phi-AgIn2: theory against experiment

Lattice constant c
- calculated, PBE: 5.814 Å
- calculated, r2SCAN: 5.735 Å
- calculated, PBEsol: 5.6 Å
- experiment: 5.615 Å (CuAl2 type)

Superconducting temperature
- calculated, anisotropic Eliashberg theory in PBEsol: 1.5 K
- calculated, r2SCAN, by McMillan's formula: 3 K
- calculated, r2SCAN, by Allen and Dynes formula: 3.1 K
- calculated, r2SCAN: 2.8 K
- calculated, isotropic Eliashberg theory in PBEsol: 1.4 K
- experiment: 2.4 K (C16, approximate)
- experiment: 2.46 K (Al2Cu type)

Volume
- calculated, r2SCAN+SOC: 22.4 Å³/atom
- calculated, vdW-DF3-opt1: 22.17 Å³/atom
- calculated, HSE03: 22.87 Å³/atom
- calculated, r2SCAN+D4+SOC: 22.07 Å³/atom
- calculated, r2SCAN+rVV10: 21.94 Å³/atom
- calculated, PBEsol: 21.78 Å³/atom
- calculated, PBE: 23.41 Å³/atom
- calculated, HSE06: 22.68 Å³/atom
- calculated, PET-OMAD-S (machine-learned potential): 21.75 Å³/atom
- calculated, PET-MAD-S 1.6 (machine-learned potential): 22.51 Å³/atom
- calculated, HSEsol: 21.63 Å³/atom
- calculated, HISS: 22.42 Å³/atom
- calculated, LDA: 21 Å³/atom
- calculated, r2SCAN: 22.44 Å³/atom
- experiment: 22.17 Å³/atom (diffraction)